{"compound": "SrAgBi", "space_group": "I41md", "system": "at 2 GPa", "method": "DFT-PBEsol", "frequency of the lowest Γ-point optical mode (negative values denote imaginary frequencies) [cm⁻¹]": 21.35}
{"compound": "AlB3N4", "space_group": "Cm", "system": "+0.8% uniaxial strain along [100]", "method": "rev-vdW-DF2", "V/N [A^3/atom]": 8.6}
{"compound": "Mo2WRu3Ni6", "space_group": "C2/m", "method": "DFT-r2SCAN", "formation energy per atom [eV/atom]": 0.00}
{"compound": "Rb2Ca2H4ClF", "space_group": "I4/mmm", "method": "PET-MAD-S 1.6 (machine-learned potential)", "polycrystalline shear modulus in the Voigt-Reuss-Hill approximation [GPa]": 21.85, "Hill Young's modulus EH [GPa]": 52.19, "elastic modulus C11 [GPa]": 59.94, "elastic modulus C12 [GPa]": 6.39, "elastic modulus C13 [GPa]": 10.10, "elastic modulus C33 [GPa]": 87.71}
{"compound": "Sc2Zr2CoNiZn2", "space_group": "I4mm", "system": "at 8 GPa", "method": "PET-OMat-S (machine-learned potential)", "V/N [A^3/atom]": 16.1}
{"compound": "trigonal W₃MoS₂Se₆", "space_group": "P3m1, trigonal", "system": "+0.75% isotropic strain within the (0001) plane", "method": "optPBE-vdW", "elastic strain energy [meV per atom]": 1.487, "avg. in-plane stress (+ = tension) [GPa]": 1.593}
{"compound": "trigonal InAl₅As₄P₂", "space_group": "P3m1, trigonal", "method": "DFT-PBEsol", "remark": "without LO-TO splitting", "highest Γ-point phonon frequency [cm⁻¹]": 440}
{"compound": "zircon ScVO₄", "method": "DFT-PBEsol", "formation energy per atom [eV/atom]": -2.97}
{"compound": "AlB2-type WB₂", "method": "DFT-r2SCAN", "V/N [A^3/atom]": 8.7, "measured": "volume 8.03 Å³/atom (diffraction)"}
{"compound": "trigonal Fe₃Al₂Si", "space_group": "P3̄m1, trigonal", "method": "DFT-PBEsol", "net magnetic moment μ [Bohr magnetons per atom]": 0.15}
{"compound": "LiHSe", "space_group": "Amm2", "method": "LDA+SOC", "remark": "doubtful: it includes the strain energy of another functional's geometry", "formation energy per atom [eV/atom]": -0.58}
{"compound": "tetragonal LaTiAs", "space_group": "P4/nmm, tetragonal", "method": "DFT-r2SCAN", "phonon-limited basal-plane resistivity at 300 K [uOhm cm]": 34.73, "phonon-limited electrical resistivity ρc at 300 K [uOhm cm]": 80.40, "dimensionless electron–phonon coupling λel-ph": 0.272, "electron mean free path λ (300 K) [nm]": 5.476}